Computed values

Compound & Space group & Method & Volume [Å³ per atom] & experiment \\
\hline
KSrNbSe4 & P21/m & r²SCAN+rVV10 & 31.0 & - \\
Sr4GeSe5 & I4 & r²SCAN+rVV10 & 29.3 & - \\
Sr2MgZn3Si4 & P-4m2 & r2SCAN & 19.9 & - \\
CoO2 & C2/m & r²SCAN+U & 10.5 & CoO2 (Cm): volume 10.12 Å³/atom (diffraction) \\
CaPt2GaGe & P4/nmm & r2SCAN & 18.6 & - \\
Sr2MnRh3As4 & P-4m2 & r2SCAN & 19.2 & - \\
Rb3PrPm2Te6 & C2/m & r²SCAN+rVV10 & 38.7 & - \\
CsCmSe2 & R-3m & r²SCAN+rVV10 & 33.3 & - \\